DFT results

SnGeSSe₃ (P3m1, no. 156) / r2SCAN+D3(BJ) / average volume per atom 23.7 Å3/atom
VRe₈ (I4/mmm, no. 139) / DFT (LDA) / average volume per atom 14.3 Å3/atom
V₅Mo₃ (P4/mmm, no. 123) / PET-OMAD-S (machine-learned potential) / average volume per atom 13.8 Å3/atom
RuCo₈ (I4/mmm, no. 139) / SevenNet-l3i5 (machine-learned potential) / average volume per atom 11.3 Å3/atom
InAl3SbAs3 (Pmm2) / PBEsol+D3(BJ) / average volume per atom 24.9 Å3/atom
Na2SrSnSe4 (I-42m) / WC / average volume per atom 28.6 Å3/atom
MoAs₂ (C2/m, no. 12), biaxially strained by +1% in the (010) plane / DFT (r2SCAN) / average volume per atom 17.2 Å3/atom [measured: unstrained MoAs2 (C2): volume = 16.77 Å³/atom (diffraction)]
V₅Ga₂C₃ (R3̄m, no. 166) / DFT (r2SCAN) / average volume per atom 11.2 Å3/atom
Sc3HfCo4 (Pmmm), spins ferromagnetic / DFT-PBEsol / average volume per atom 14.7 Å3/atom
Cs₂RbCoO₆ (Fm3̄m, no. 225) / DFT (LDA) (remark: doubtful: the run may have ended in a false, metastable or unconverged electronic or spin state) / average volume per atom 17.3 Å3/atom
TaNi6Ge (P4/mmm) / PET-OMat-S (machine-learned potential) / average volume per atom 11.9 Å3/atom
Co2Pd2Fe (I4mm) / PET-OMat-S (machine-learned potential) / average volume per atom 13.0 Å3/atom
CsAgGeF₆ (P312, no. 149) / hybrid DFT (HSE06) / average volume per atom 20.5 Å3/atom
LaPd2Ga (P63/mmc) / SevenNet-0 (machine-learned potential) / average volume per atom 20.8 Å3/atom
Cs₂PdHg₂Cl₈ (C2/m, no. 12) / WC / average volume per atom 26.5 Å3/atom
HfCoNiSi₃ (R3m, no. 160) / PET-OMat-S (machine-learned potential) / average volume per atom 14.6 Å3/atom